Computed values

Compound; Symmetry; Case; Functional; Remark; Result; experiment
ScGa₂AlO₆; Cm; -; MACE-MPA-0 (machine-learned potential); without LO-TO splitting; highest optical phonon frequency at Γ 730 1/cm; -
ZrTaInC; P-6m2; -; PET-OMat-S (machine-learned potential); -; "VRH shear modulus G 81.93 GPa; Hill-averaged Young's modulus 204.7 GPa; C11 240.8 GPa; C12 73.45 GPa; C13 87.90 GPa; C33 246.3 GPa"; -
Ti₂Nb₂CN₃; Pmmm; -1% isotropic strain within the (100) plane; GGA-PBEsol; -; "longest Nb–neighbour distance in the first coordination sphere 2.189 angstrom; lattice strain perpendicular to the (100) planes 0.687 %"; -
Mg₂CdZnO₄; R-3m; -; GGA-PBEsol; doubtful; directionally averaged hole effective mass (harmonic mean) 1.083 mₑ; -
TiSiO₄ (titanium orthosilicate); F-43m; -; rigid-ion Morse (force field); without LO-TO splitting; highest optical phonon frequency at Γ 1057 1/cm; -
Lu2ZnS4; Fd-3m; -; PBEsol+D3(BJ); -; "C44 36.05 GPa; Hill-averaged Poisson ratio 0.341; longitudinal sound velocity v_l (polycrystalline) 4.356 km/s; v_t (polycrystal) 2.139 km/s; Debye temperature (elastic) 257.4 K"; -
Ba₁₀N₅ClBr₄; R-3m; -; GGA-PBEsol; -; E_f -1.36 eV per atom; -
SnGeTe₂; P4/mmm; -1% isotropic strain within the (100) plane; GGA-PBEsol; without LO-TO splitting; highest optical phonon frequency at Γ 115 1/cm; -
rock-salt aluminum nitride; -; -1% isotropic strain within the (111) plane; MACE-MPA-0 (machine-learned potential); -; average volume per atom 8.1 Å^3/atom; unstrained AlN (P63mc): volume = 10.43 Å³/atom (diffraction)
ZrTaNbN₃; Imm2; uniaxial ε_[100] = +1%, ε_⊥ = 0; GGA-PBE; -; "density of electronic states g(E) within roughly 0.2 eV on either side of the Fermi level 0.386 states/eV per atom; elastic strain energy 1.538 meV per atom; longitudinal stress in uniaxial tension (+) or compression (−) 4.693 GPa"; -
GaAl₂PN₄; Pmm2; -; r2SCAN+D3(BJ); -; calculated band gap 0.00 eV; -
antifluorite lithium oxide; -; -; PET-MAD-S 1.6 (machine-learned potential); without LO-TO splitting; highest optical phonon frequency at Γ 563 1/cm; highest zone-centre phonon = 520 cm⁻¹ (antifluorite, powder, Raman spectroscopy)
CuAu-ordered Ga2AsSb; P-4m2; -; r²SCAN; -; calculated band gap 0.32 eV; GaAs0.5Sb0.5 (alloy, F-43m): band gap = 0.81 eV
Na₃F₂Cl; Immm; ordered Imm2 structure; GGA-PBE; doubtful: it includes the strain energy of another functional's geometry; total-energy difference E − E(ordered Immm) -0.008 meV per atom; -
In4Al2P3As3; Cm; -; GGA-PBEsol; -; m_e* 0.06 mₑ; -
Sr2ZrSnO6; C2/m; +0.75% biaxial strain in the (001) plane; GGA-PBE; -; average volume per atom 14.1 Å^3/atom; -
RuCo₂Si₆; P-3m1; -; LDA; -; density of electronic states g(E) within roughly 0.2 eV on either side of the Fermi level 0.375 states/eV per atom; -
La3Sn; Pm-3m; -; GGA-PBE; -; average volume per atom 32.2 Å^3/atom; volume = 33.65 Å³/atom (diffraction)
BaSrHf₂O₆; Fm-3m; -; GGA-PBE; -; "length of lattice vector a 8.371 angstrom; volumetric mass density 7.675 g/cm³; average distance from each atom to its closest neighbor 2.266 angstrom; minimum first-shell distance around Hf 2.093 angstrom; longest Hf–neighbour distance in the first coordination sphere 2.093 angstrom"; -
In₂GaAlSb₄; Pmm2; -; GGA-PBE; doubtful; "VRH shear modulus G 19.64 GPa; Hill-averaged Young's modulus 50.87 GPa; Hill-averaged Poisson ratio 0.295; hardness (Vickers, empirical estimate) 2.965 GPa; longitudinal sound velocity v_l (polycrystalline) 3.648 km/s; v_t (polycrystal) 1.966 km/s"; -
AlB2-type chromium diboride; -; -; RPBE; -; net magnetic moment μ 0.54 μB per atom; -
Sr₂TiIrO₆; P4/mcc; -; GGA-PBE; doubtful: the average over energy may be far from the value at the Fermi level itself, and can even change the other way; density of electronic states g(E) within roughly 0.4 eV on either side of the Fermi level 0.310 states/eV per atom; -
TiW; Cmmm; -; PET-MAD-S 1.6 (machine-learned potential); -; min. optical phonon freq. at Γ (imag. as negative) 141.6 1/cm; -
La7Rh3; P63mc; on the lattice of La7Ni3; AM05; -; calculated band gap 0.00 eV; unstrained La7Rh3 (D10_2, P63mc): band gap = 0 eV (a metal, no gap)
wurtzite zinc selenide; -; -; r2SCAN+D3(BJ); -; "VRH shear modulus G 30.27 GPa; Hill-averaged Young's modulus 79.11 GPa; C11 111.0 GPa; C12 52.20 GPa; C13 38.63 GPa"; ZnSe (F-43m): shear modulus = 29 GPa (polycrystal, 298 K), Young's modulus = 70 GPa (CVD material)
Zn₃P₂O₈; C2/c; uniaxially strained by +2.4% along [001]; GGA-PBE; -; average volume per atom 13.9 Å^3/atom; unstrained Zn3P2O8 (C2/c): volume = 12.80 Å³/atom (diffraction)
Bi₄Se₃Te₃; Pm; +1% isotropic strain within the (001) plane; PBE+D3(BJ); -; "longest Te–neighbour distance in the first coordination sphere 3.325 angstrom; lattice strain perpendicular to the (001) planes -1.140 %"; -
InGaO3; Cm; +2% uniaxial strain along [010]; LDA; doubtful; directionally averaged hole effective mass (harmonic mean) 0.693 mₑ; -
Os₂N₃F₃; C2; -; rev-vdW-DF2; -; average volume per atom 12.2 Å^3/atom; -
Cu₂O (cuprous oxide); Pn-3m; uniaxially strained by +3% along [111]; LDA; -; average volume per atom 12.2 Å^3/atom; unstrained Cu2O (Pn-3m): volume = 12.97 Å³/atom (diffraction)
MgZn₃O₄; P3m1; +1% isotropic strain within the (0001) plane; PET-OMAD-S (machine-learned potential); -; "elastic strain energy 1.538 meV per atom; half-trace of the in-plane stress tensor (compression negative) 2.043 GPa"; -
LaFePtGe2; I-4m2; -; GGA-PBEsol; -; net magnetic moment μ 0.48 μB per atom; -